DFT results

At the GGA-PBEsol level, In2SnBr4 [C2/m] shows a computed band gap of 1.63 eV. At the AM05 level, trigonal CoPtPd₂Si₅ [P3m1] (under uniaxial strain of +3% in the [0001] direction, other dimensions fixed) shows a density of states within about 0.2 eV of the Fermi level of 0.377 states/eV per atom. At the r²SCAN level, cubic CaCu₄In [F4̄3m] (external pressure of 6 GPa) shows a volume of 14.7 Å³/atom. At the r²SCAN level, rhombohedral Pd₃InSnBi [R3] shows a volume of 20.8 Å³/atom. At the r²SCAN level, monoclinic TlNaZn₃O₄ [Cm] shows a mean electron mass of 0.74 m_e. According to MS2, SrRu2Sn2 [I4/mmm] has an energy of formation of -0.24 eV/atom. At the GGA-PBEsol level, Ag2CdSnTe4 [I-42m] (+1% uniaxial strain along [001]) shows a computed band gap of 0.00 eV. According to WC, rock-salt NbC [Fm-3m] (-1.6% biaxial strain in the (110) plane) has a density of states within about 0.2 eV of the Fermi level of 0.361 states/eV per atom and a mean Fermi velocity of 8.094 10⁵ m/s. At the r²SCAN level, famatinite Cu3SbS4 [I-42m] shows a density of states within about 0.2 eV of the Fermi level of 0.143 states/eV per atom. At the WC level, cubic Ti₃Sn [Pm3̄m] (ε_biax = -2.4% in the (110) plane) shows a computed band gap of 0.00 eV. At the r2SCAN+rVV10 level, orthorhombic W₂Ru₂Cu₃Ni [Cmmm] shows a computed band gap of 0.00 eV. According to SCAN, TaMnNi5Rh [Pmmm] has a volume of 11.9 Å³/atom. At the evGW@r2SCAN level, tetragonal XeF₄ [I4/m] (external pressure of 4 GPa) shows a computed band gap of 7.97 eV. According to HSE06+D3(BJ), monoclinic PSeCl [P2₁/m] has a computed smallest direct gap of 1.036 eV and a median energy of the optical transitions of 4.903 eV. At the vdW-DF3-opt1 level, LiCdI3 [C2/m] shows a mean electron mass of 0.33 m_e. At the HSE level, rhombohedral PbSnSTe [R3m] shows a computed smallest direct gap of 0.473 eV. According to GGA-PBEsol, cubic GeC₂As₄ [Pn3̄m] has a volume of 73.7 Å³/atom. According to M06-SX, Sr2Ta2O7 [Cmc21] (+3% biaxial strain in the (001) plane, other dimensions held) has a computed band gap of 4.87 eV. Measurements on unstrained Sr2Ta2O7 (Cmcm) find a band gap of 4.6 eV. At the GGA-PBEsol level, orthorhombic Ba₃SiS [Imma] shows an elastic Debye temperature of 156.8 K. At the GGA-PBEsol level, trigonal PbZn₅Te₆ [P3m1] shows a volume of 30.1 Å³/atom. At the r²SCAN level, RbAuTeSe2 [C2/c] shows an elastic Debye temperature of 96.44 K. At the r²SCAN level, trigonal Al₃B₃Sb₄As₂ [P3m1] shows an energy of formation of 0.14 eV/atom. According to HSE, LaTaP2 [R-3m] has a density of states within about 0.2 eV of the Fermi level of 0.272 states/eV per atom and a mean Fermi velocity of 5.718 10⁵ m/s. According to r2SCAN+rVV10, MnP-type MoAs (under uniaxial strain of +1.5% in the [010] direction, other dimensions fixed) has a density of states within about 0.2 eV of the Fermi level of 0.537 states/eV per atom, an energy relative to the unstrained cell of 2.975 meV/atom and a uniaxial stress, positive in tension of 3.637 GPa. At the rVV10 level, tetragonal NbMn₂Fe [P4/mmm] shows an elastic constant C12 of 162.0 GPa, an elastic constant C13 of 154.5 GPa, an elastic constant C33 of 333.7 GPa, an elastic constant C44 of 72.06 GPa, a largest spin moment on one atom of 2.094 μB and a magnetocrystalline anisotropy (positive for an easy axis) of -0.105 meV/atom. At the PBEsol+DMFT level, Pt4PdCo7 [P-1] shows a computed band gap of 0.00 eV. At the HSE level, La [I4/mmm] shows a volume of 38.8 Å³/atom. In the lab, La (Fm-3m) shows a volume of 37.03 Å³/atom (diffraction). At the GGA-PBEsol level, monoclinic TaTiSi₃C₅ [Cm] shows a volume of 11.5 Å³/atom. According to r²SCAN, Sn3Sb [I-42d] has an energy of formation of 0.11 eV/atom. According to r2SCAN-L, HoSCl [Pmmn] has a hole mass (harmonic mean over directions) of 0.519 m_e and a largest spin moment on one atom of 3.778 μB. At the TM level, rhombohedral TlSbF₆ [R3̄] (fixed TlUF₆ cell) shows a computed band gap of 4.03 eV. At the GGA-PBEsol level, tetragonal Y₂Ni₃ZnGe₄ [P4̄m2] (external pressure of 8 GPa) shows a computed band gap of 0.00 eV.